Crystal; Space group; Case; Functional; Remark; Result; observed
NiAs-type nickel(II) telluride; -; -; MACE-MPA-0 (machine-learned potential); -; "G_Hill 35.33 GPa; modulus of elasticity (Hill average) 94.08 GPa; elastic stiffness coefficient c11 145.7 GPa; elastic stiffness coefficient c12 79.51 GPa; elastic stiffness coefficient c13 62.78 GPa; elastic stiffness coefficient c33 137.8 GPa"; -
Pb2SeO4F2; C2/c; -; r2SCAN+rVV10; -; electron band mass 0.99 m0; -
Ti2Sn3S6Se4; P3m1; Se_S (q = 0) (site 4 of 6), 45-atom supercell, referenced to the pure elements; r2SCAN; doubtful: it includes the strain energy of another functional's geometry; formation enthalpy 0.24 eV; -
Hf2TiS5Se; -; two-dimensional crystal; v2-sregTM; -; E_vac − E_CBM 5.51 eV; -
BaTiBi3; P6_3/mmc; -; r2SCAN; -; average DOS within approximately ±0.4 eV of the Fermi level 0.582 states/eV per atom; -
NbVCo2Ge2; Pm; Ni substituting for Co (site 1 of 8), 1 in 16; PBEsol; -; substitution energy E_sub 0.65 eV; -
TiSi2-type RuAl2; -; -; HLE17; -; calculated ε(lowest unoccupied) − ε(highest occupied) 0.000 eV; -
Mo2WPt6Cu3; Cmmm; -; r2SCAN; -; Mo–neighbour distance averaged over the 12 closest atoms 2.749 Å; -
CaRu2P2; I4/mmm; Sr_Ca, 1 in every 5 substituted; r2SCAN+SOC; -; substitution energy E_sub 0.20 eV; -
VWN2; P3m1; v_W (q = 0) (site 3 of 3), 48-atom supercell, referenced to the pure elements; r2SCAN+D3(BJ); -; formation enthalpy -1.16 eV; -
Ga2TeSe; P3m1; neutral Ga vacancy (site 6 of 6), 36-atom cell, from the pure elements; PET-OMat-S+D3(BJ) (machine-learned potential); -; formation enthalpy 1.77 eV; -
Cu2GeSSe2; Cmc2_1; (100) slab, 17.3 Å thick film; HSE06; -; ionization potential 5.47 eV; -
Sn2PtS6; -; V_S (q = 0) (next to 1 Pt and 2 Sn) in a sheet, 27-site supercell; PBEsol; -; "calculated largest E_g near the Fermi energy 0.693 eV; calculated ε(lowest unoccupied) − ε(highest occupied) 0.693 eV"; -
Cu2CdSnSeTe3; Cm; -; MS-B86bl; -; "calculated largest E_g near the Fermi energy 0.395 eV; calculated ε(lowest unoccupied) − ε(highest occupied) 0.032 eV"; -
TaGeSb; P4/nmm; -; PBEsol; -; incompressibility 141 GPa; -
Mn2FeAs; F-43m; (110) surface, 6.0 Å film; HISS; doubtful; workfunction 4.21 eV; -
CaLa2Zn; Immm; -; HSE03; -; calculated VBM–CBM gap 0.00 eV; -
HfSn3S2Se6; P2/m; Te substituting for S, 1 in 4; MACE-MPA-0+D3(BJ) (machine-learned potential); -; substitution energy E_sub 0.69 eV; -
Rh2Si; Pnma; (100) slab, 5.4 Å thick film; PBEsol; -; average DOS within approximately ±0.2 eV of the Fermi level 0.820 states/eV per atom; -
Y3Zn2Ga; -; (110) thin film, about 8 Å thick, with tin in place of the outermost gallium; LDA; -; workfunction 3.98 eV; -
NaMg2AlSe4; I-42m; -; r2SCAN; -; formation energy from the elements -1.34 eV per atom; -
K2SrSnBr6; R3; K_i (q = 0), 30-atom supercell, referenced to the pure elements; r2SCAN; -; formation enthalpy -0.29 eV; -
LaSF (lanthanum fluoride sulfide); Pnma; O_F, 1 in every 8 substituted; r2SCAN; -; "total spin magnetic moment of the cell 1 μ_B; largest atomic spin magnetic moment 0.343 μ_B"; -
V3As2; P4/m; Bi_As (8-fold site), 1 in every 16 substituted; r2SCAN; doubtful; "average DOS within approximately ±0.4 eV of the Fermi level 0.591 states/eV per atom; spin polarisation near the Fermi level 9.03 %; total spin magnetic moment of the cell 22.82 μ_B; largest atomic spin magnetic moment 1.939 μ_B"; -
BaRuPtO6; P312; (11-20) slab, 10.5 Å thick film; r2SCAN+rVV10; -; net magnetization 0.11 μB/atom; -
HBiSe2O6; -; neutral Se vacancy (site 1 of 2) in a sheet, 30-atom cell; r2SCAN+D3(BJ); doubtful; ionization potential 6.02 eV; -
Mg2ZnSi; Amm2; (010) slab, 7.8 Å thick film; HISS; -; calculated VBM–CBM gap 0.00 eV; -
In5AlP4Sb2; P3m1; S_Sb (site 1 of 2), 1 in every 6 substituted; HSE06; -; "calculated largest E_g near the Fermi energy 0.205 eV; calculated ε(lowest unoccupied) − ε(highest occupied) 0.205 eV; total spin magnetic moment of the cell 1 μ_B; largest atomic spin magnetic moment 0.191 μ_B"; -
Sb2SSeTe; C2/m; -; r2SCAN+D3(BJ); -; Sb–neighbour distance averaged over the 6 closest atoms 2.885 Å; -
Pd2CuSn; P4/mmm; neutral Sn-on-Cu antisite, 32-atom cell, from the pure elements; PBEsol; doubtful; formation enthalpy 0.77 eV; -
MoNiP; P-62m; -; r2SCAN; -; average DOS within approximately ±0.4 eV of the Fermi level 0.627 states/eV per atom; -
ilmenite nickel titanium oxide; R-3; -; r2SCAN; not the ground state; largest atomic spin magnetic moment 1.627 μ_B; ordered moment 2.25 μB (powder, for Ni, neutron diffraction)